First-principles data

1. hexagonal Ga2SeS (space group P-6m2): PBE+D3(BJ) volume 22.8 Å³ per atom
2. B20 PtAl, pressurized to 2 GPa: DFT-r2SCAN volume 14.4 Å³ per atom
3. orthorhombic InAlPAs (space group Pmm2): CHGNet 0.3.0 (machine-learned potential) volume 24.7 Å³ per atom
4. orthorhombic PdNiSi2 (space group Pmn2_1): DFT-PBEsol volume 13.3 Å³ per atom
5. L12 TiCo3 (space group Pm-3m): EAM (force field) volume 12.6 Å³ per atom [experiment: volume 11.38 Å³/atom (diffraction)]
6. cubic perovskite cesium lead chloride, biaxially strained by -1.6% in the (001) plane: SevenNet-0 (machine-learned potential) volume 37.0 Å³ per atom [experiment: unstrained CsPbCl3 (Pm-3m): volume 35.22 Å³/atom (diffraction)]
7. orthorhombic Hg2MnF4 (space group Pbam): PBE+U volume 17.7 Å³ per atom
8. rhombohedral Rb2TeCl3Br3 (space group R3m): DFT-PBEsol volume 32.1 Å³ per atom
9. 14H-silicon carbide (space group P3m1), biaxially strained by +1% in the (0001) plane: DFT-PBE volume 10.7 Å³ per atom [experiment: unstrained SiC (P3m1): volume 10.35 Å³/atom (diffraction)]
10. trigonal Zn5HgS3Te3 (space group P3m1): Stillinger-Weber (force field) volume 25.0 Å³ per atom
11. MgCdZnTe3 (space group P3m1): PET-OMAD-S+D3(BJ) (machine-learned potential) volume 30.6 Å³ per atom
12. In2TeSe (space group R3m): DFT (LDA) volume 30.4 Å³ per atom
13. tetragonal SnCd3Se2Te2 (space group P4mm), biaxially strained by +2% in the (001) plane: DFT (LDA) volume 25.9 Å³ per atom
14. rhombohedral Cd3InScO6 (space group R3m), pressurized to 10 GPa: DFT-PBE volume 14.2 Å³ per atom
15. rhombohedral YInSc2O6 (space group R32), pressurized to 4 GPa: DFT-PBEsol volume 11.9 Å³ per atom
16. Y2O2Te (space group I4/mmm), -1% biaxial strain in the (001) plane: DFT-r2SCAN volume 18.9 Å³ per atom